DFT results

Formula; Symmetry; Case; experiment; Functional; Remark; Result
AlB2-type TaB2; -; -; volume 8.98 Å³/atom (diffraction); DFT (r2SCAN); -; cell volume per atom 9.1 Å³/atom
ordered Mg0.5Hg0.5S; P-4m2; -; -; PET-MAD-S 1.6 (machine-learned potential); -; lowest optical-branch frequency at the BZ center (negative for an imaginary mode) 54.58 cm-1
zinc-blende InP; -; -1% [111] uniaxial strain; unstrained InP (zincblende, F-43m): highest zone-centre phonon 308.2 cm⁻¹ (4.2 K, quoted from earlier work); DFT (PBEsol); without LO-TO splitting; highest-frequency Γ mode without LO–TO splitting 299 cm-1
TiTaW2; P4mm; -; -; DFT (r2SCAN); -; "product of resistivity and electron mean free path, averaged over directions 6.156 10⁻¹⁶ Ω m²; basal-plane resistivity scaling figure of merit (ρ0λ) 5.396 10⁻¹⁶ Ω m²; product of resistivity and electron mean free path along the c direction 8.572 10⁻¹⁶ Ω m²; ν_VRH 0.353; longitudinal wave speed cL in a polycrystal 4.508 km s⁻¹; transverse elastic wave velocity in the polycrystal 2.148 km s⁻¹"
Ru3Al; Immm; -; -; WC; -; "electronic DOS in a window of about ±0.2 eV centered on the Fermi energy 0.923 states/eV per atom; average Fermi velocity 3.201 10⁵ m/s"
Be; P63/mmc; +1.2% [0001] uniaxial strain; unstrained Be (P63/mmc): resistivity 4 μΩ cm (298 K, conductivity); DFT (r2SCAN); doubtful; resistivity ρ at 300 K 3.3 μΩ cm
HfTiC2; P4/mmm; -; -; DFT (PBEsol); -; "electronic DOS in a window of about ±0.4 eV centered on the Fermi energy 0.162 states/eV per atom; G_VRH 184.7 GPa; Young's modulus E in the Hill approximation 446.3 GPa; max. Γ phonon freq. (computed cell) 653.8 cm-1; energy of mixing ΔE_mix (reference states: TiC and HfC, both in space group Fm-3m) 66.83 meV/atom; ν_VRH 0.208"
AlSb; F-43m; +4.5% (001) biaxial strain, out-of-plane dimension fixed; unstrained AlSb (zincblende, F-43m): band gap 1.6 eV (0 K); PBE+SOC; -; theoretical band-gap energy 0.32 eV
zinc-blende GaAs; -; -1.5% [001] uniaxial strain; -; Tersoff (force field); -; "ΔE vs. the undeformed cell 1.520 meV/atom; σ (uniaxial, tension positive) -1.421 GPa"
AgAlS2; P3m1; -0.75% [0001] uniaxial strain; -; DFT (PBEsol); -; "C33 200.2 GPa; C44 22.63 GPa; ΔE vs. the undeformed cell 0.517 meV/atom; σ (uniaxial, tension positive) -1.203 GPa; ν_VRH 0.332; longitudinal wave speed cL in a polycrystal 5.405 km s⁻¹"
antifluorite Li2Se; Fm-3m; at 4 GPa; -; DFT (PBEsol); -; hole eff. mass (directional harmonic avg.) 0.534 m₀
CdZnTe2; P3m1; -; -; DFT (LDA); -; hole eff. mass (directional harmonic avg.) 0.183 m₀
Li2PtCl6; Fm-3m; -; -; DFT (PBEsol); -; theoretical lowest direct band-gap energy E_dir 1.488 eV
Hf4CN3; Pm-3m; -; -; revPBE; -; electronic DOS in a window of about ±0.2 eV centered on the Fermi energy 0.268 states/eV per atom
rock-salt ZrC; Fm-3m; (001) plane strained biaxially by +2.25%; unstrained ZrC (Fm-3m): resistivity 42 μΩ cm (298 K); DFT (r2SCAN); -; resistivity ρ at 300 K 22.0 μΩ cm
wurtzite ZnO; P63mc; +2% uniaxial strain along [0001]; unstrained ZnO (P63mc): band gap 3.37 eV (powder, 10 K, photoluminescence); HSE06@PBE; -; theoretical lowest direct band-gap energy E_dir 2.515 eV